orthorhombic calcium peroxide (Immm), at 10 GPa / HSE06+BSE / binding energy of the lowest zero-momentum exciton: 1.933 eV / BSE refractive index at 589 nm: 1.819; vs experiment: CaO2 (tetragonal, I4/mmm) at ambient pressure: refractive index = 1.895 (at 589 nm)
triclinic NiSe<sub>6</sub>Br<sub>2</sub> (P-1), at the lattice parameters of PdSe<sub>6</sub>Br<sub>2</sub> / PBE0 / calculated band gap: 2.53 eV
CaYAgSSe2 (Cmcm) / PET-MAD-S 1.6+D3(BJ) (machine-learned potential) / bulk modulus B: 55 GPa
Ru2Pt3 (R-3m), +1.6% biaxial strain in the (0001) plane / GGA-PBEsol / volume per atom: 14.7 Å³ per atom
tetragonal Fr<sub>2</sub>MnI<sub>2</sub>Cl<sub>4</sub> (I4/mmm) / HISS / average electron effective mass: 0.69 m0
L12 Pt<sub>3</sub>Ag, (001) in-plane biaxial strain of +1.6% / r²SCAN / volume per atom: 15.8 Å³ per atom; vs experiment: unstrained Pt3Ag (Pm-3m): volume = 14.83 Å³/atom (diffraction)
SrTaPt (P4/nmm) / GGA-PBEsol / lowest Γ-point phonon frequency excluding acoustic modes (imaginary reported as negative): 75.62 cm-1 / phonon contribution to the basal-plane electrical resistivity at 300 K: 26.18 μΩ·cm / phonon-limited electrical resistivity ρ<sub>c</sub> at 300 K: 127.0 μΩ·cm / total EPC strength λ: 0.350 / electronic MFP λ<sub>e</sub> (T = 300 K): 5.219 nm
TaRh2 (Cmcm) / r2SCAN+SOC / calculated band gap: 0.00 eV